DFT results

K2NiF4-type Ca2GeO4 [I4/mmm] | DFT-HSE06 | calculated minimum direct band gap: 5.65 eV | mass density: 4.42 g cm⁻³ | E$_{compound}$ − E$_{competing}$ phases: 133 meV atom⁻¹; vs measured: density = 4.42 g/cm³ (K2NiF4 type, 298 K, X-ray density, X-ray powder diffraction)
LaRhH6 [R-3m] | DFT-HSE06 | calculated minimum direct band gap: 2.72 eV
K$_2$LiVBr$_6$ [C2/m, No. 12] | r²SCAN+rVV10 | calculated minimum direct band gap: 0.94 eV
α-Al$_4$SiC$_4$ | DFT-HSE06 | calculated minimum direct band gap: 2.66 eV; vs measured: smallest direct gap = 3.2 eV (hexagonal wurtzite-type Al4SiC4, phase modulated spectroscopic ellipsometry)
KAtF$_4$ [I4/mcm, No. 140] | PBE0 | calculated minimum direct band gap: 4.89 eV | mass density: 4.41 g cm⁻³ | E$_{compound}$ − E$_{competing}$ phases: 36 meV atom⁻¹
CsBrCl$_3$ [I4/mmm, No. 139] | DFT-HSE06 | calculated minimum direct band gap: 2.35 eV
Cs$_2$NaAlAs$_2$ [Ibam, No. 72] | DFT-HSE06 | calculated minimum direct band gap: 2.29 eV
LaTaO$_4$ [I4$_1$/a, No. 88] | DFT-HSE06 | calculated minimum direct band gap: 6.56 eV | mass density: 7.53 g cm⁻³
Mg3TeSeS [No. 9] | DFT-r2SCAN | calculated minimum direct band gap: 3.31 eV
SrCa2Mn2O7 [I4/mmm] | DFT-r2SCAN | calculated minimum direct band gap: 1.23 eV
Y$_5$ScO$_9$ [Cm, No. 8] | DFT-HSE06 | calculated minimum direct band gap: 5.71 eV
BiCdO$_2$Cl [Cmcm, No. 63] | DFT-HSE06 | calculated minimum direct band gap: 3.05 eV
FeOCl [I4/m, No. 87] | r²SCAN+rVV10 | calculated minimum direct band gap: 1.55 eV
CsKAu$_2$Cl$_6$ [I-4m2, No. 119] | DFT-HSE06 | calculated minimum direct band gap: 0.85 eV
La2YScO6 [R3] | DFT-HSE06 | calculated minimum direct band gap: 6.04 eV
wurtzite-stannite CZGS | DFT-HSE06 | calculated minimum direct band gap: 1.78 eV; vs measured: smallest direct gap = 2.38 eV (300 K, electrolyte electroreflectance)